DFT results

Within MACE-MPA-0 (machine-learned potential), Cu3Au-type Pt3Ti is found to have a bulk modulus K of 251 GPa.
Within MACE-MPA-0 (machine-learned potential), Ni7Al2Sn2 [P-6m2] is found to have a volume of 13.6 Å³/atom.
Within GW (G₀W₀@PBEsol), cubic NiHfSi [F-43m, no. 216] (uniaxial strain ∥ [001]: +1.5%) is found to have a theoretical E_g of 1.18 eV.
Within DFT-LDA, tetragonal TiBa2O4 [I4/mmm, no. 139] is found to have a theoretical smallest direct gap of 1.920 eV.
rhombohedral WTiCN [R3m, no. 160] was studied in MS2, where its E_form equals -0.67 eV/atom.
Within SevenNet-l3i5+D3(BJ) (machine-learned potential), rhombohedral Sb2Te3 [R-3m, no. 166] is found to have a shear modulus (VRH average) of 16.89 GPa, a Young's modulus (Voigt–Reuss–Hill average) of 44.36 GPa, an elastic stiffness constant C11 of 64.68 GPa, an elastic stiffness constant C12 of 25.58 GPa, an elastic stiffness constant C13 of 31.88 GPa and an elastic stiffness constant C33 of 49.77 GPa. Experiment gives Sb2Te3 (R-3m) a shear modulus of 18 GPa (polycrystal, 300 K, resonant ultrasound) and a Young's modulus of 45 GPa (polycrystal, 300 K, resonant ultrasound).
monoclinic Ga6P4SbAs [Pm, no. 6] was studied in LAK, where its m_h* (harmonic average over directions) equals 0.229 m_e.
tetragonal HfZrO4 [I-4m2, no. 119] was studied in r2SCAN+rVV10, where its E_form equals -3.86 eV/atom.
trigonal HgCd5Se6 [P-3m1, no. 164] was studied in HSE06 hybrid DFT, where its theoretical E_g equals 0.00 eV.
Within PBE+D3(BJ), trigonal Re2S3Se [P3m1, no. 156] is found to have a volume of 17.4 Å³/atom.
Li3Ga3VO8 [C2/m] was studied in PBE+U, where its maximum local spin moment equals 0.990 μB.
Within SCAN, MgCdZn2Te4 [P-4m2] (remark: doubtful: it includes the strain energy of another functional's geometry) is found to have an E_form of -0.59 eV/atom.